First-principles data

With r2SCAN, we obtain for tetragonal Zr2Au [#139] a mean atomic volume of 21 Å³/atom. In experiments on it, the volume is 20.52 Å³/atom (diffraction).

Calculations on orthorhombic In2Sc2Se3Te3 [#44] with PBE (remark: doubtful: it includes the strain energy of another functional's geometry) yield a formation enthalpy of -0.8 eV atom⁻¹.

With HSE06@PBE, we obtain for the (11-20) surface of trigonal Ga2AlP3 [#156] (3.9-Å-thick slab) a conduction band minimum below the vacuum level of 3.5 eV.

Calculations on the (11-20) surface of trigonal Ga3P2As [#156] (7.8-Å-thick slab) with PBEsol+D3 (remark: doubtful: it includes the strain energy of another functional's geometry) yield a surface energy σ of 1.0 J/m^2.